Relaxed structures from a DFT study of interstitial W in Sb2Se3 (Pnma)

They can include metastable forms and reference structures, such as a clean host or a free molecule. Learned potentials proposed many of the starting structures, and made any amorphous part.

A periodic cell (Sb48Se72W, charge +6), relaxed in r2SCAN+rVV10:
121
Lattice="0 11.9659 11.609 0 11.9659 -11.609 -12.0115 0 11.609" pbc="T T T"
Se -0.641 10.963 -7.581
Se -0.581 14.874 -7.332
Sb -1.617 9.078 -5.374
Sb -1.655 12.849 -5.376
Sb -6.265 10.978 -3.844
Se -2.336 7.121 -3.609
Se -2.305 10.961 -3.551
Se -2.354 14.797 -3.611
Se -8.488 10.98 -2.328
Sb -0.35 3.06 -2.061
Sb -0.347 18.869 -2.08
Sb -0.262 7.028 -1.838
Sb -0.265 14.89 -1.845
Sb -0.236 10.955 -1.559
Se -5.333 8.976 -1.512
Se -5.335 12.997 -1.503
Se -1.539 16.863 -0.676
Se -1.523 20.879 -0.725
Se -1.532 5.066 -0.648
Sb -7.747 8.996 -0.526
Se -1.587 8.952 -0.535
Sb -7.759 12.947 -0.539
Se -1.579 12.968 -0.536
Sb -4.324 10.988 0.234
Se -10.525 10.97 0.437
Sb -4.206 19.03 0.441
Sb -4.186 6.959 0.589
Sb -4.195 15.018 0.602
Se -6.629 10.98 1.446
Se -6.625 6.948 1.496
Se -6.624 15.006 1.541
Sb -11.758 12.993 1.695
Se -3.476 8.975 2.238
Se -3.478 12.977 2.237
Se -3.449 20.947 2.21
Se -3.473 4.947 2.297
Se -3.467 17.027 2.31
Se -9.402 8.888 3.207
Se -9.416 13.04 3.216
Se -9.453 16.965 3.525
Sb -5.732 8.913 3.578
Sb -5.742 13.081 3.561
Sb -5.639 5.014 3.933
Sb -5.609 20.974 3.871
Sb -5.634 16.973 3.959
Se -0.617 6.951 4.319
Se -0.644 10.969 4.304
Se -0.609 14.979 4.313
Se -0.56 19.015 4.265
Sb -10.17 10.956 4.564
Se -4.499 10.966 5.013
Se -4.352 22.968 5.136
Se -4.398 2.983 5.207
Sb -10.176 6.898 5.216
Se -4.573 7.061 5.186
Se -4.564 14.903 5.177
Sb -10.199 15.012 5.228
Se -4.383 19.008 5.215
Sb -10.263 18.93 5.416
Sb -1.686 4.845 6.183
Sb -1.78 8.903 6.231
Sb -1.771 13.044 6.229
Sb -1.675 17.084 6.176
Se -7.484 0.953 6.359
Se -7.473 4.972 6.448
Se -7.782 12.7 6.448
Se -7.483 21.012 6.357
Se -7.759 9.212 6.469
Se -7.47 16.989 6.463
Se -11.277 5.084 7.201
Sb -5.977 10.969 7.231
Se -11.291 16.84 7.217
Se -11.09 9.075 7.275
W -9.511 10.988 7.34
Se -11.113 12.845 7.292
Sb -6.29 2.945 7.704
Sb -6.288 19.021 7.699
Sb -6.37 6.877 8.033
Se -2.526 6.87 7.991
Se -2.571 10.97 7.997
Sb -6.339 15.099 8.049
Se -2.521 15.074 7.991
Se -8.534 2.93 9.237
Se -8.524 19.032 9.242
Se -8.613 6.977 9.411
Se -8.597 14.977 9.393
Se -8.696 10.962 9.492
Sb -0.371 10.969 9.494
Se -5.416 5.044 9.921
Se -5.411 16.922 9.901
Se -5.415 8.992 10.161
Se -5.402 12.972 10.162
Se -1.537 13.031 10.886
Sb -7.821 4.902 10.989
Sb -7.814 17.058 11
Sb -7.666 13.163 11.428
Sb -7.657 8.799 11.461
Sb -4.254 10.983 12.022
Sb -4.21 14.892 12.038
Se -10.475 3.055 12.124
Se -10.468 18.873 12.12
Se -10.471 6.975 12.306
Se -10.521 10.958 12.35
Se -10.473 14.944 12.283
Se -6.632 6.923 13.082
Se -6.638 10.984 13.119
Se -6.646 15.03 13.06
Sb -11.756 20.909 13.293
Sb -11.673 4.969 13.573
Sb -11.666 16.963 13.565
Sb -11.682 12.985 13.747
Sb -11.688 8.947 13.757
Se -3.459 12.984 13.817
Se -9.442 16.908 15.107
Se -9.47 8.978 15.196
Se -9.46 12.945 15.183
Sb -5.622 12.983 15.479
Sb -10.268 10.971 16.976
Sb -10.249 14.962 17.011
Se -11.408 8.937 18.918
Se -11.403 13.001 18.915

A periodic cell (Sb24Se36W, charge +6), relaxed in r2SCAN+rVV10 with forces of up to 0.15 eV/Å left:
61
Lattice="0 0 -11.609 0 -11.9659 0 -12.0115 0 0" pbc="T T T"
Sb -4.209 -4.859 -11.161
Sb -4.29 -0.929 -11.214
Sb -4.207 -8.973 -11.118
Se -10.52 -9.047 -10.984
Se -10.543 -5.063 -10.977
Se -10.449 -1.111 -10.818
Se -6.635 -0.935 -10.077
Se -6.582 -8.837 -10.037
Se -6.556 -4.989 -10.011
Sb -11.841 -7.062 -9.826
Sb -11.714 -10.966 -9.553
Sb -11.77 -3.141 -9.567
Se -3.344 -6.94 -9.373
Se -3.427 -2.919 -9.367
Se -3.468 -10.92 -9.339
Se -9.441 -11.011 -8.136
Se -9.631 -7.079 -8.087
Sb -5.611 -6.912 -8.121
Se -9.487 -3.16 -8.133
Sb -5.674 -2.88 -7.911
Sb -5.71 -10.925 -7.846
Se -0.683 -9.014 -7.324
Se -0.71 -5.092 -7.306
Se -0.695 -0.99 -7.172
Se -4.556 -8.962 -6.372
Se -4.595 -4.847 -6.403
Sb -9.572 -1.203 -6.37
Se -4.494 -0.909 -6.417
Sb -10.251 -9.077 -6.318
Sb -10.288 -5.221 -6.251
Sb -2.415 -10.557 -5.849
Sb -2.344 -3.522 -5.799
Sb -1.798 -7.057 -5.25
Se -7.567 -2.844 -5.301
Se -7.583 -11.016 -5.198
Se -7.552 -6.988 -5.168
W -0.213 -1.051 -4.862
Se -11.372 -7.065 -4.32
Se -11.112 -11.08 -4.179
Se -11.141 -3.033 -4.227
Sb -6.297 -0.97 -3.937
Se -2.268 -1.009 -3.761
Sb -6.477 -8.961 -3.743
Sb -6.482 -5.101 -3.651
Se -2.533 -9.065 -3.568
Se -2.549 -5.032 -3.571
Se -8.639 -8.955 -2.197
Se -8.658 -4.926 -2.196
Se -8.496 -0.977 -2.223
Sb -0.308 -9.091 -1.996
Sb -0.306 -4.986 -2.005
Se -5.441 -6.9 -1.661
Se -5.36 -10.881 -1.461
Se -5.341 -2.974 -1.447
Sb -11.992 -1.037 -1.438
Se -1.54 -7.031 -0.754
Se -1.539 -2.996 -0.653
Se -1.537 -11.046 -0.612
Sb -7.76 -10.981 -0.481
Sb -7.779 -6.961 -0.463
Sb -7.744 -2.918 -0.464

A periodic cell (Sb48Se72W, charge +6), relaxed in r2SCAN+rVV10:
121
Lattice="0 11.9659 11.609 0 11.9659 -11.609 -12.0115 0 11.609" pbc="T T T"
Se -0.757 14.972 -7.293
Se -0.578 10.943 -7.09
Sb -2.358 8.354 -5.68
Sb -2.367 13.539 -5.687
W -0.381 10.935 -4.709
Sb -6.306 10.937 -3.984
Se -2.41 10.941 -3.607
Se -2.548 6.829 -3.515
Se -2.535 15.049 -3.514
Se -8.506 10.94 -2.272
Sb -0.303 2.981 -1.997
Sb -0.284 18.886 -2.013
Sb -0.307 6.996 -1.867
Sb -0.286 14.871 -1.866
Se -5.366 12.985 -1.471
Se -5.396 16.931 -1.544
Se -5.345 8.934 -1.427
Se -1.553 4.98 -0.656
Se -1.534 16.897 -0.666
Se -1.586 8.97 -0.609
Se -1.585 12.914 -0.617
Se -1.494 20.912 -0.649
Sb -7.752 9.022 -0.49
Sb -7.768 12.89 -0.522
Sb -4.275 18.959 0.402
Sb -4.229 7.022 0.496
Sb -4.276 10.959 0.498
Sb -4.246 14.907 0.465
Se -10.468 10.938 0.571
Se -6.67 10.978 1.5
Se -6.597 14.993 1.627
Se -6.576 6.967 1.67
Sb -11.809 12.926 1.733
Se -3.42 16.947 2.228
Se -3.488 20.918 2.236
Se -3.408 4.996 2.28
Se -3.454 9.025 2.306
Se -3.473 12.957 2.287
Se -9.521 8.884 3.403
Se -9.522 12.99 3.396
Sb -5.657 5.18 3.61
Sb -5.657 16.789 3.567
Se -9.569 16.856 3.556
Sb -5.686 20.957 3.719
Sb -5.637 9.055 3.877
Sb -5.649 12.937 3.858
Se -0.631 6.959 4.311
Se -0.596 10.938 4.29
Se -0.623 14.921 4.317
Se -0.757 18.873 4.322
Sb -9.814 10.929 5.013
Se -4.533 2.918 5.23
Se -4.507 7.043 5.196
Se -4.517 14.947 5.18
Se -4.539 18.996 5.224
Se -4.516 22.899 5.172
Sb -10.315 6.927 5.293
Se -4.439 11.01 5.276
Sb -10.315 14.924 5.275
Sb -10.277 18.883 5.438
Sb -1.81 5.131 6.344
Sb -1.764 8.981 6.275
Sb -1.759 12.897 6.274
Sb -1.806 16.749 6.34
Se -7.579 0.943 6.43
Se -7.559 4.964 6.431
Se -7.562 9.01 6.439
Se -7.572 12.972 6.441
Se -7.572 16.957 6.424
Se -7.588 20.915 6.441
Se -11.393 4.958 7.301
Se -11.398 16.927 7.3
Se -11.207 9.014 7.5
Se -11.211 12.859 7.495
Sb -6.356 14.985 7.715
Sb -6.371 6.938 7.752
Sb -6.347 10.979 7.756
Sb -6.435 18.923 7.846
Sb -6.442 2.972 7.87
Se -2.537 7.041 8.124
Se -2.507 10.943 8.094
Se -2.543 14.842 8.118
Se -8.619 2.967 9.361
Se -8.557 6.992 9.36
Se -8.523 10.994 9.398
Se -8.516 14.97 9.386
Se -8.581 18.936 9.394
Sb -0.278 10.933 9.564
Se -5.363 8.983 10.124
Se -5.35 12.988 10.166
Se -5.35 16.972 10.18
Sb -11.998 10.937 10.297
Se -1.502 12.929 10.962
Sb -7.771 5.031 11.118
Sb -7.754 8.978 11.141
Sb -7.749 12.973 11.163
Sb -7.754 16.903 11.162
Sb -4.275 10.993 12.014
Sb -4.264 14.978 12.061
Se -10.509 2.934 12.205
Se -10.494 18.94 12.214
Se -10.515 6.909 12.273
Se -10.513 14.968 12.284
Se -10.458 10.941 12.475
Se -6.641 6.949 13.09
Se -6.627 10.962 13.141
Se -6.619 14.976 13.17
Sb -11.807 20.921 13.341
Sb -11.743 4.955 13.513
Sb -11.743 16.937 13.512
Sb -11.727 8.874 13.845
Sb -11.736 13.016 13.842
Se -3.466 12.941 13.878
Se -9.476 8.905 15.196
Se -9.484 12.973 15.195
Se -9.566 16.986 15.168
Sb -5.682 12.932 15.337
Sb -10.215 10.944 16.998
Sb -10.265 14.959 17.049
Se -11.362 8.945 18.907
Se -11.356 12.936 18.907

A periodic cell (Sb24Se36W, charge +6), relaxed in r2SCAN+rVV10 with forces of up to 0.29 eV/Å left:
61
Lattice="0 0 -11.609 0 -11.9659 0 -12.0115 0 0" pbc="T T T"
Se -10.72 -9.026 -11.151
Sb -4.051 -9 -11.172
Sb -4.248 -5.016 -11.059
Sb -4.249 -1.008 -11.087
Se -10.621 -5.034 -10.91
Se -10.646 -0.943 -10.918
Sb -0.253 -11.03 -9.957
Sb -0.184 -6.933 -9.958
Se -6.639 -5.043 -9.995
Se -6.645 -0.99 -10.03
W -8.702 -8.976 -9.723
Se -6.318 -8.957 -9.658
Sb -11.824 -2.983 -9.613
Se -3.388 -11.012 -9.3
Se -3.375 -6.978 -9.273
Se -3.462 -3.008 -9.272
Se -9.249 -7.198 -8.352
Se -9.197 -10.736 -8.324
Se -9.518 -2.968 -8.137
Sb -5.632 -3.008 -7.774
Sb -5.613 -11.04 -7.488
Sb -5.579 -6.905 -7.506
Se -0.72 -8.956 -7.367
Se -0.605 -5.035 -7.397
Se -0.645 -0.914 -7.395
Se -4.426 -8.977 -6.258
Sb -10.273 -4.82 -6.293
Sb -10.307 -1.104 -6.319
Se -4.462 -1.08 -6.252
Sb -10.461 -8.941 -6.177
Se -4.452 -4.89 -6.227
Sb -1.773 -10.928 -5.479
Sb -1.768 -6.896 -5.485
Sb -1.767 -2.946 -5.434
Se -7.515 -11.047 -5.164
Se -7.514 -7.034 -5.177
Se -7.646 -3.041 -4.923
Se -11.201 -2.95 -4.561
Se -11.346 -10.874 -4.389
Se -11.329 -7.003 -4.427
Sb -6.332 -9.028 -3.843
Sb -6.382 -5.048 -3.695
Sb -6.36 -1.06 -3.7
Se -2.512 -8.934 -3.63
Se -2.324 -4.923 -3.608
Se -2.358 -1.01 -3.618
Sb -0.258 -8.939 -2.386
Se -8.599 -9.02 -2.294
Se -8.587 -5.11 -2.097
Se -8.561 -0.93 -2.081
Sb -0.236 -4.867 -1.857
Sb -0.272 -1.05 -1.897
Se -5.383 -3.03 -1.397
Se -5.329 -10.898 -1.331
Se -5.349 -7.092 -1.339
Se -1.544 -10.941 -0.792
Se -1.548 -6.876 -0.751
Sb -7.791 -7.081 -0.551
Se -1.591 -2.947 -0.611
Sb -7.758 -10.975 -0.492
Sb -7.646 -3.041 -0.145

A periodic cell (Sb48Se72W, charge +6), relaxed in r2SCAN+rVV10:
121
Lattice="0 11.9659 11.609 0 11.9659 -11.609 -12.0115 0 11.609" pbc="T T T"
Sb -0.14 12.86 -10.027
Se -0.636 11.029 -7.374
Se -0.701 14.991 -7.301
Sb -1.773 9.089 -5.367
Sb -1.809 13.042 -5.426
Sb -6.336 10.978 -3.86
Se -2.476 11.052 -3.562
Se -2.489 14.99 -3.587
Se -2.464 7.128 -3.542
Sb -0.179 3.026 -2.526
Se -8.541 11.059 -2.202
Sb -0.315 14.986 -1.96
Sb -0.333 7.156 -1.946
Sb -0.361 11.042 -1.887
Sb -0.372 18.933 -1.9
Se -5.382 9.021 -1.463
Se -5.327 13.075 -1.399
Se -5.341 16.878 -1.398
Se -1.55 5.202 -0.663
Se -1.57 9.105 -0.572
Se -1.568 13.061 -0.607
Se -1.58 16.915 -0.613
Se -1.574 20.874 -0.58
Sb -7.744 12.939 -0.534
Sb -7.713 8.961 -0.335
Sb -4.279 7.02 0.445
Sb -3.968 14.979 0.403
Sb -4.269 11.016 0.507
Sb -4.266 18.941 0.513
Se -10.561 10.962 0.712
Se -6.658 7.02 1.533
Se -6.673 11.037 1.51
Sb -0.106 5.161 1.585
Se -6.41 14.985 1.83
W -8.761 14.983 1.995
Se -3.459 5.025 2.251
Se -3.486 9.01 2.285
Se -3.442 12.993 2.298
Se -3.446 16.965 2.304
Se -3.481 20.942 2.285
Se -9.225 13.195 3.34
Se -9.222 16.778 3.331
Se -9.5 8.936 3.518
Sb -5.638 5.018 3.836
Sb -5.635 9.016 3.839
Sb -5.641 20.942 3.822
Sb -5.59 12.958 3.999
Sb -5.591 17.015 4.006
Se -0.64 6.984 4.232
Se -0.636 11.047 4.359
Se -0.675 14.991 4.406
Se -0.635 18.933 4.361
Se -4.458 3.012 5.195
Sb -10.177 6.97 5.207
Se -4.486 7.023 5.224
Se -4.487 22.932 5.23
Se -4.414 10.955 5.265
Se -4.419 14.981 5.298
Se -4.417 19.007 5.273
Sb -10.36 10.824 5.44
Sb -10.368 19.154 5.449
Sb -10.482 14.992 5.576
Sb -1.812 4.974 6.182
Sb -1.78 8.94 6.248
Sb -1.76 12.959 6.215
Sb -1.761 17.047 6.214
Se -7.525 1.009 6.386
Se -7.523 4.986 6.376
Se -7.579 8.951 6.505
Se -7.534 12.961 6.454
Se -7.533 16.97 6.462
Se -7.582 20.975 6.512
Se -11.304 9.092 7.215
Se -11.366 13.024 7.224
Se -11.37 16.957 7.224
Se -11.403 5.03 7.396
Sb -6.329 2.998 7.708
Sb -6.339 6.971 7.747
Sb -6.376 14.963 7.807
Sb -6.391 10.964 7.883
Sb -6.39 18.955 7.892
Se -2.49 6.963 8.043
Se -2.467 10.888 8.064
Se -2.549 14.995 8.083
Se -8.555 3.001 9.278
Se -8.545 6.925 9.393
Se -8.556 10.971 9.421
Se -8.548 14.965 9.384
Se -8.555 18.961 9.431
Sb -0.336 10.86 9.659
Se -5.381 8.953 10.142
Se -5.372 12.965 10.149
Se -5.369 16.973 10.15
Se -1.556 12.827 10.926
Sb -7.779 4.997 11.022
Sb -7.772 12.968 11.171
Sb -7.76 16.943 11.194
Sb -7.699 8.985 11.294
Sb -4.283 10.96 12.046
Sb -4.281 14.969 12.048
Se -10.67 3.008 12.07
Se -10.504 14.989 12.217
Se -10.529 18.93 12.249
Se -10.536 7.057 12.328
Se -10.53 11.05 12.256
Se -6.665 6.949 13.131
Se -6.66 10.946 13.139
Se -6.621 14.971 13.147
Sb -11.755 9.085 13.632
Sb -11.73 13.037 13.575
Sb -11.738 16.951 13.557
Sb -11.761 20.899 13.625
Se -3.469 12.946 13.858
Se -9.504 9.077 15.145
Se -9.489 13.052 15.099
Se -9.501 16.922 15.095
Sb -5.641 12.977 15.467
Sb -10.181 11.056 16.823
Sb -10.233 14.997 16.909
Se -11.311 8.929 18.827
Se -11.406 12.988 19.009

A periodic cell (Sb24Se36W, charge -3, atomic moments summing to 0.8 μB), relaxed in r2SCAN+rVV10:
61
Lattice="0 0 -11.609 0 -11.9659 0 -12.0115 0 0" pbc="T T T"
Sb -3.82 -9.075 -11.398
Sb -3.603 -0.832 -11.226
W -5.636 -11.071 -11.139
Sb -4.26 -5.039 -11.108
Se -10.501 -5.019 -10.999
Se -10.637 -8.929 -10.949
Se -10.569 -1.078 -10.932
Se -6.643 -4.98 -10.069
Se -6.965 -9.144 -9.926
Sb -11.802 -3.074 -9.674
Sb -11.806 -11.006 -9.617
Sb -11.843 -6.949 -9.65
Se -6.838 -0.853 -9.593
Se -3.59 -7.113 -9.407
Se -3.503 -2.901 -9.356
Se -3.489 -10.928 -9.264
Se -9.588 -10.972 -8.11
Se -9.601 -6.977 -8.139
Se -9.572 -3.03 -8.143
Sb -5.689 -2.79 -7.911
Sb -5.786 -10.94 -7.612
Sb -5.693 -7.002 -7.602
Se -0.69 -8.968 -7.331
Se -0.684 -4.957 -7.278
Se -0.665 -0.992 -7.328
Se -4.451 -5.042 -6.411
Se -4.49 -0.934 -6.359
Sb -10.302 -8.985 -6.309
Se -4.431 -8.917 -6.284
Sb -10.222 -5.052 -6.282
Sb -10.264 -1.063 -6.345
Sb -1.785 -6.884 -5.392
Sb -1.733 -2.997 -5.392
Sb -1.736 -10.919 -5.298
Se -7.695 -6.829 -5.275
Se -7.614 -2.993 -5.223
Se -7.555 -11.006 -5.118
Se -11.343 -6.986 -4.42
Se -11.335 -2.977 -4.4
Se -11.331 -10.944 -4.328
Sb -6.437 -4.974 -3.976
Sb -6.339 -1.026 -3.72
Sb -6.336 -9.11 -3.628
Se -2.428 -4.948 -3.551
Se -2.425 -8.898 -3.539
Se -2.415 -1.003 -3.545
Se -8.485 -4.98 -2.173
Se -8.556 -1 -2.247
Se -8.503 -9.043 -2.118
Se -5.07 -10.931 -2.009
Sb -0.21 -8.839 -2.008
Sb -0.172 -4.947 -2.003
Sb -0.19 -1.006 -2.018
Se -5.278 -2.946 -1.494
Se -5.315 -7.098 -1.328
Se -1.391 -10.917 -0.741
Se -1.507 -6.845 -0.715
Se -1.473 -3.004 -0.718
Sb -7.661 -3.056 -0.505
Sb -8.222 -11.055 -0.302
Sb -7.639 -7.181 -0.152

A periodic cell (Sb48Se72W, charge -1, atomic moments summing to 0.8 μB), relaxed in r2SCAN+rVV10:
121
Lattice="0 11.9659 11.609 0 11.9659 -11.609 -12.0115 0 11.609" pbc="T T T"
Se -0.631 10.964 -7.309
Se -0.621 14.997 -7.261
Sb -1.733 8.95 -5.358
Sb -1.706 12.979 -5.346
Sb -6.269 10.919 -3.981
Se -2.488 6.957 -3.551
Se -2.47 10.976 -3.568
Se -2.458 14.965 -3.535
Sb -0.309 2.967 -2.004
Sb -0.288 6.946 -2.006
Sb -0.278 10.953 -2.012
Sb -0.24 14.989 -2.007
Sb -0.277 18.947 -1.968
Se -5.192 9.018 -1.776
Se -5.237 12.966 -1.786
Se -5.358 16.886 -1.516
Se -1.406 13.009 -0.67
Se -1.488 4.966 -0.642
Se -1.452 8.937 -0.647
Se -1.473 16.942 -0.634
Se -1.496 20.92 -0.603
Sb -7.35 12.067 -0.41
Sb -4.063 11.087 -0.13
Sb -4.196 6.887 0.388
Sb -4.249 18.908 0.432
W -6.253 9.563 0.471
Sb -4.225 14.911 0.494
Se -10.529 11.001 0.663
Se -6.675 7.118 1.246
Se -6.594 14.811 1.522
Se -6.602 18.901 1.52
Se -3.965 9.063 1.982
Sb -11.677 13.029 2.019
Se -3.489 12.795 2.113
Se -3.443 4.99 2.213
Se -3.431 16.885 2.238
Se -3.427 20.921 2.216
Se -7.154 10.746 2.405
Se -9.451 16.949 3.543
Se -9.545 8.886 3.6
Se -9.51 13.011 3.588
Sb -5.597 12.817 3.732
Sb -5.623 16.832 3.799
Sb -5.625 20.879 3.758
Sb -5.58 5.015 3.918
Sb -5.798 8.869 4.107
Se -0.612 6.985 4.307
Se -0.63 10.956 4.291
Se -0.647 14.9 4.341
Se -0.674 18.895 4.319
Se -4.412 2.993 5.126
Se -4.418 18.91 5.107
Se -4.438 22.943 5.118
Se -4.414 10.832 5.18
Se -4.396 14.933 5.178
Se -4.296 6.857 5.287
Sb -10.238 18.952 5.347
Sb -10.297 6.91 5.369
Sb -10.265 10.969 5.359
Sb -10.237 14.991 5.377
Se -7.515 1.006 6.334
Sb -1.7 5.001 6.274
Sb -1.694 8.965 6.269
Sb -1.732 12.946 6.254
Sb -1.758 16.901 6.25
Se -7.472 20.87 6.305
Se -7.508 5.028 6.361
Se -7.497 12.886 6.399
Se -7.478 16.896 6.375
Se -7.521 8.943 6.492
Se -11.372 4.92 7.306
Se -11.358 8.957 7.298
Se -11.326 12.961 7.298
Se -11.313 17.002 7.315
Sb -6.293 14.911 7.684
Sb -6.251 18.95 7.719
Sb -6.441 2.974 7.815
Sb -6.322 10.952 7.837
Sb -6.315 6.897 7.851
Se -2.458 6.988 8.102
Se -2.496 10.937 8.085
Se -2.512 14.91 8.078
Se -8.638 22.963 9.01
Se -8.512 18.885 9.173
Se -8.558 2.912 9.33
Se -8.499 14.888 9.275
Se -8.507 6.906 9.37
Se -8.489 10.912 9.378
Sb -0.323 10.952 9.646
Se -5.351 16.919 10.03
Se -5.333 8.925 10.129
Se -5.33 12.931 10.094
Sb -8.674 21.015 10.842
Se -1.5 12.954 10.991
Sb -7.761 16.915 11.016
Sb -7.765 4.73 11.092
Sb -7.71 8.857 11.2
Sb -7.709 12.935 11.155
Sb -4.226 10.948 12.03
Sb -4.247 14.942 12.027
Se -10.436 2.989 12.235
Se -10.435 6.97 12.225
Se -10.438 10.953 12.222
Se -10.424 14.952 12.232
Se -10.481 18.892 12.281
Se -6.634 14.991 13.05
Se -6.612 10.954 13.079
Sb -11.618 4.976 13.573
Sb -11.647 8.958 13.562
Sb -11.627 12.946 13.564
Sb -11.678 16.887 13.594
Sb -11.698 20.915 13.609
Se -3.453 12.96 13.827
Se -9.469 8.974 15.13
Se -9.471 12.957 15.142
Se -9.506 16.905 15.177
Sb -5.642 12.979 15.387
Sb -10.252 10.959 16.936
Sb -10.267 14.924 16.994
Se -11.311 8.977 18.902
Se -11.368 12.92 18.92

A periodic cell (Sb24Se36W, charge -1, atomic moments summing to 0.8 μB), relaxed in r2SCAN+rVV10 with forces of up to 0.15 eV/Å left:
61
Lattice="0 0 -11.609 0 -11.9659 0 -12.0115 0 0" pbc="T T T"
Sb -3.868 -9.111 -11.336
Sb -3.785 -0.854 -11.258
Sb -4.263 -4.982 -11.153
W -5.951 -11.027 -11.07
Se -10.461 -5.01 -10.985
Se -10.563 -8.954 -10.935
Se -10.558 -1.073 -10.928
Se -6.671 -4.996 -10.142
Se -6.897 -9.032 -9.992
Se -6.916 -0.96 -9.857
Sb -11.742 -10.993 -9.579
Sb -11.733 -6.945 -9.608
Sb -11.743 -3.07 -9.619
Se -3.547 -7.076 -9.434
Se -3.539 -2.91 -9.405
Se -3.514 -10.944 -9.304
Se -9.535 -10.967 -8.057
Se -9.528 -6.971 -8.076
Se -9.546 -3.026 -8.078
Sb -5.674 -7.012 -7.759
Sb -5.709 -2.89 -7.805
Sb -5.802 -10.932 -7.491
Se -0.625 -8.965 -7.303
Se -0.625 -0.994 -7.305
Se -0.646 -4.97 -7.229
Se -4.443 -4.99 -6.503
Se -4.437 -8.926 -6.359
Se -4.446 -0.967 -6.406
Sb -10.258 -8.963 -6.255
Sb -10.245 -1.034 -6.271
Sb -10.22 -5.006 -6.227
Sb -1.711 -3 -5.361
Sb -1.708 -10.934 -5.319
Sb -1.731 -6.916 -5.334
Se -7.559 -6.959 -5.198
Se -7.557 -3.039 -5.222
Se -7.473 -11.02 -5.136
Se -11.325 -10.962 -4.32
Se -11.333 -6.989 -4.329
Se -11.33 -2.976 -4.329
Sb -6.346 -5 -3.967
Sb -6.288 -9.024 -3.666
Sb -6.265 -1.015 -3.677
Se -2.435 -8.937 -3.525
Se -2.432 -4.96 -3.529
Se -2.428 -0.988 -3.543
Se -8.576 -8.977 -2.305
Se -8.569 -1.04 -2.335
Se -8.464 -4.976 -2.226
Sb -0.258 -8.892 -1.958
Sb -0.205 -4.961 -1.966
Sb -0.256 -1.002 -1.973
Se -5.157 -10.978 -1.898
Se -5.327 -7.077 -1.453
Se -5.301 -2.906 -1.44
Se -1.487 -2.995 -0.666
Se -1.464 -10.924 -0.627
Se -1.48 -6.892 -0.649
Sb -8.449 -11.018 -0.545
Sb -7.711 -7.028 -0.415
Sb -7.697 -3.018 -0.443

A periodic cell (Sb24Se36W, charge +5, atomic moments summing to 0.8 μB), relaxed in r2SCAN+rVV10 with forces of up to 0.13 eV/Å left:
61
Lattice="0 0 -11.609 0 -11.9659 0 -12.0115 0 0" pbc="T T T"
Sb -4.342 -5.019 -11.287
Sb -4.34 -9.073 -11.157
Sb -4.368 -0.977 -11.174
Se -10.187 -9.257 -10.975
Se -10.505 -4.992 -10.896
Se -10.317 -0.846 -10.886
Se -6.774 -5.035 -10.263
W -8.606 -10.964 -10.244
Se -6.88 -0.899 -10.123
Se -6.8 -9.13 -10.009
Se -3.594 -7.06 -9.466
Sb -11.608 -3 -9.462
Se -3.63 -2.973 -9.471
Sb -11.776 -11.023 -9.406
Se -3.429 -11.021 -9.38
Sb -11.679 -6.872 -9.356
Se -9.418 -7.022 -8.034
Se -9.41 -2.964 -8.018
Se -9.478 -10.969 -7.943
Sb -5.689 -6.97 -7.758
Sb -5.549 -10.964 -7.679
Sb -5.699 -3.017 -7.723
Se -0.532 -5.003 -7.523
Se -0.567 -8.957 -7.267
Se -0.612 -0.991 -7.307
Se -4.433 -4.981 -6.502
Se -4.408 -8.894 -6.42
Se -4.41 -1.082 -6.407
Sb -10.143 -4.971 -6.314
Sb -10.314 -1.162 -6.062
Sb -10.272 -8.784 -6.012
Sb -1.701 -10.922 -5.403
Se -7.444 -11.043 -5.316
Se -7.525 -6.968 -5.244
Sb -1.778 -6.921 -5.249
Se -7.541 -3.134 -5.215
Sb -1.817 -2.976 -5.217
Se -11.337 -3.07 -4.386
Se -11.367 -10.962 -4.291
Se -11.332 -6.895 -4.336
Sb -6.285 -8.997 -3.986
Sb -6.272 -1.09 -3.99
Sb -6.323 -5.051 -3.809
Se -2.476 -8.934 -3.554
Se -2.45 -4.968 -3.461
Se -2.476 -0.986 -3.54
Se -8.635 -8.931 -2.576
Se -8.643 -1.131 -2.567
Se -8.577 -5.07 -2.279
Sb -0.314 -8.921 -2.033
Sb -0.301 -0.951 -2
Se -5.373 -11.011 -1.776
Sb -0.259 -4.932 -1.692
Se -5.424 -7.09 -1.522
Se -5.439 -2.983 -1.515
Sb -7.858 -11.017 -1.265
Se -1.42 -10.92 -0.623
Se -1.478 -6.976 -0.556
Sb -7.788 -7.004 -0.477
Sb -7.83 -3.112 -0.512
Se -1.489 -2.876 -0.542
